crystal	space group	case	measured	functional	result
Ag2NbTa	P4/mmm, #123	on the lattice of TaNbRu2	-	PBEsol	resistivity times mean free path, ρλ (in the basal plane) 8.281 10⁻¹⁶ Ω m²; resistivity times mean free path, ρλ (along c) 11.78 10⁻¹⁶ Ω m²
Al2CuAu	P3m1, #156	-	-	r2SCAN	resistivity times mean free path, ρλ (in the basal plane) 11.31 10⁻¹⁶ Ω m²; resistivity times mean free path, ρλ (along c) 12.28 10⁻¹⁶ Ω m²; Poisson's ratio (Hill average) 0.389; longitudinal speed of sound in a polycrystal 4.279 km/s; transverse speed of sound in a polycrystal 1.822 km/s; elastic Debye temperature 247.4 K
NiAs-type CuSn	P6_3/mmc, #194	-	-	PBEsol	resistivity times mean free path, ρλ (in the basal plane) 8.439 10⁻¹⁶ Ω m²; resistivity times mean free path, ρλ (along c) 10.37 10⁻¹⁶ Ω m²
TiTaC	P3m1, #156	on the lattice of TaVC	-	r2SCAN	resistivity times mean free path, ρλ (in the basal plane) 7.900 10⁻¹⁶ Ω m²; resistivity times mean free path, ρλ (along c) 8.455 10⁻¹⁶ Ω m²
TiWC2	P-6m2, #187	on the lattice of WMoC2	-	PBEsol	resistivity times mean free path, ρλ (in the basal plane) 9.639 10⁻¹⁶ Ω m²; resistivity times mean free path, ρλ (along c) 10.66 10⁻¹⁶ Ω m²
alpha-Ti	-	-	-	PBEsol	resistivity times mean free path, ρλ (in the basal plane) 12.39 10⁻¹⁶ Ω m²; resistivity times mean free path, ρλ (along c) 9.826 10⁻¹⁶ Ω m²
VNbCN	P3m1	on the lattice of HfNbCN	-	PBEsol	resistivity times mean free path, ρλ (in the basal plane) 10.35 10⁻¹⁶ Ω m²; resistivity times mean free path, ρλ (along c) 8.685 10⁻¹⁶ Ω m²
C11b PdTi2	-	-	-	PBEsol	resistivity times mean free path, ρλ (in the basal plane) 10.24 10⁻¹⁶ Ω m²; resistivity times mean free path, ρλ (along c) 13.71 10⁻¹⁶ Ω m²
AlB2-type MgB2	-	+1.6% uniaxial strain along [0001]	-	PBE	resistivity times mean free path, ρλ (in the basal plane) 8.349 10⁻¹⁶ Ω m²; resistivity times mean free path, ρλ (along c) 11.61 10⁻¹⁶ Ω m²; energy relative to the unstrained cell 1.901 meV/atom; uniaxial stress, positive in tension 3.795 GPa
NiAs-type ScTe	P6_3/mmc, #194	-	-	PBEsol	resistivity times mean free path, ρλ (in the basal plane) 21.93 10⁻¹⁶ Ω m²; resistivity times mean free path, ρλ (along c) 12.36 10⁻¹⁶ Ω m²
blue gold (In2Au)	-	+3% biaxial strain in the (111) plane, other dimensions held	-	PBEsol	resistivity times mean free path, ρλ (in the basal plane) 11.89 10⁻¹⁶ Ω m²; resistivity times mean free path, ρλ (along c) 12.00 10⁻¹⁶ Ω m²; mean in-plane stress, positive in tension 4.024 GPa
B2 CoAl	Pm-3m	+1.6% biaxial strain in the (001) plane, other dimensions held	-	PBE	resistivity times mean free path, ρλ (in the basal plane) 16.55 10⁻¹⁶ Ω m²; resistivity times mean free path, ρλ (along c) 18.99 10⁻¹⁶ Ω m²; energy relative to the unstrained cell 7.200 meV/atom; mean in-plane stress, positive in tension 6.096 GPa
PtZn	P-6m2, #187	-	-	r2SCAN	resistivity times mean free path, ρλ (in the basal plane) 7.963 10⁻¹⁶ Ω m²; resistivity times mean free path, ρλ (along c) 7.259 10⁻¹⁶ Ω m²
HfTi2CN2	P3m1, #156	-	-	PBEsol	resistivity times mean free path, ρλ (in the basal plane) 8.404 10⁻¹⁶ Ω m²; resistivity times mean free path, ρλ (along c) 10.54 10⁻¹⁶ Ω m²; Poisson's ratio (Hill average) 0.219; longitudinal speed of sound in a polycrystal 7.912 km/s; transverse speed of sound in a polycrystal 4.748 km/s; elastic Debye temperature 719.5 K
hcp Ag	P63/mmc	at 1.5 GPa	-	r2SCAN	resistivity times mean free path, ρλ (in the basal plane) 8.154 10⁻¹⁶ Ω m²; resistivity times mean free path, ρλ (along c) 8.807 10⁻¹⁶ Ω m²
fcc Cu	-	+0.75% biaxial strain in the (001) plane	-	RPBE	resistivity times mean free path, ρλ (in the basal plane) 6.922 10⁻¹⁶ Ω m²; resistivity times mean free path, ρλ (along c) 6.976 10⁻¹⁶ Ω m²; energy relative to the unstrained cell 0.171 meV/atom; mean in-plane stress, positive in tension 0.424 GPa
HfTiCN	P4/mmm	-	-	PBE	resistivity times mean free path, ρλ (in the basal plane) 10.70 10⁻¹⁶ Ω m²; resistivity times mean free path, ρλ (along c) 9.866 10⁻¹⁶ Ω m²
V	Im-3m, #229	+1% uniaxial strain along [001]	-	r2SCAN	resistivity times mean free path, ρλ (in the basal plane) 3.499 10⁻¹⁶ Ω m²; resistivity times mean free path, ρλ (along c) 3.560 10⁻¹⁶ Ω m²; energy relative to the unstrained cell 0.577 meV/atom; uniaxial stress, positive in tension 1.501 GPa
TaSiB2	R-3m, #166	on the lattice of TaSiC2	-	r2SCAN	resistivity times mean free path, ρλ (in the basal plane) 5.976 10⁻¹⁶ Ω m²; resistivity times mean free path, ρλ (along c) 6.451 10⁻¹⁶ Ω m²
HfMoC	P3m1	-	-	r2SCAN	resistivity times mean free path, ρλ (in the basal plane) 29.69 10⁻¹⁶ Ω m²; resistivity times mean free path, ρλ (along c) 38.72 10⁻¹⁶ Ω m²
hcp Re	P63/mmc	-	-	LDA	resistivity times mean free path, ρλ (in the basal plane) 6.607 10⁻¹⁶ Ω m²; resistivity times mean free path, ρλ (along c) 4.395 10⁻¹⁶ Ω m²
AlB2-type VB2	P6/mmm	-	-	vdW-DF-cx	resistivity times mean free path, ρλ (in the basal plane) 7.772 10⁻¹⁶ Ω m²; resistivity times mean free path, ρλ (along c) 6.354 10⁻¹⁶ Ω m²
hcp Li	-	-	-	WC	resistivity times mean free path, ρλ (in the basal plane) 9.371 10⁻¹⁶ Ω m²; resistivity times mean free path, ρλ (along c) 9.915 10⁻¹⁶ Ω m²
Pt2Si	I4/mmm	at 8 GPa	-	r2SCAN	resistivity times mean free path, ρλ (in the basal plane) 17.07 10⁻¹⁶ Ω m²; resistivity times mean free path, ρλ (along c) 6.097 10⁻¹⁶ Ω m²
rock-salt NbC	-	-1.6% biaxial strain in the (001) plane	-	PBEsol	resistivity times mean free path, ρλ (in the basal plane) 6.927 10⁻¹⁶ Ω m²; resistivity times mean free path, ρλ (along c) 7.080 10⁻¹⁶ Ω m²; energy relative to the unstrained cell 14.22 meV/atom; mean in-plane stress, positive in tension -13.62 GPa
IrCu	P4/mmm	-	-	WC	resistivity times mean free path, ρλ (in the basal plane) 4.050 10⁻¹⁶ Ω m²; resistivity times mean free path, ρλ (along c) 5.270 10⁻¹⁶ Ω m²
HfWC2	P-6m2, #187	-	-	PBEsol	resistivity times mean free path, ρλ (in the basal plane) 9.057 10⁻¹⁶ Ω m²; resistivity times mean free path, ρλ (along c) 13.62 10⁻¹⁶ Ω m²
NbW2	P-3m1	-	-	PBEsol	resistivity times mean free path, ρλ (in the basal plane) 7.795 10⁻¹⁶ Ω m²; resistivity times mean free path, ρλ (along c) 7.926 10⁻¹⁶ Ω m²
NbZrC	R3m, #160	on the lattice of TiNbC	-	r2SCAN	resistivity times mean free path, ρλ (in the basal plane) 10.31 10⁻¹⁶ Ω m²; resistivity times mean free path, ρλ (along c) 8.932 10⁻¹⁶ Ω m²
rock-salt LaTe	-	-1.5% biaxial strain in the (111) plane	-	PBEsol	resistivity times mean free path, ρλ (in the basal plane) 14.19 10⁻¹⁶ Ω m²; resistivity times mean free path, ρλ (along c) 13.48 10⁻¹⁶ Ω m²; energy relative to the unstrained cell 1.615 meV/atom; mean in-plane stress, positive in tension -0.543 GPa
SrSi2	R-3m, #166	-	SrSi2 (P4332): Debye temperature 380 K (polycrystal, from elastic constants, quoted from Hashimoto et al.)	r2SCAN	resistivity times mean free path, ρλ (in the basal plane) 65.59 10⁻¹⁶ Ω m²; resistivity times mean free path, ρλ (along c) 56.56 10⁻¹⁶ Ω m²; Poisson's ratio (Hill average) 0.199; longitudinal speed of sound in a polycrystal 6.166 km/s; transverse speed of sound in a polycrystal 3.781 km/s; elastic Debye temperature 425.5 K
fcc Ir	-	-3% biaxial strain in the (001) plane	-	optB86b-vdW	resistivity times mean free path, ρλ (in the basal plane) 3.783 10⁻¹⁶ Ω m²; resistivity times mean free path, ρλ (along c) 3.267 10⁻¹⁶ Ω m²; energy relative to the unstrained cell 59.57 meV/atom; mean in-plane stress, positive in tension -23.12 GPa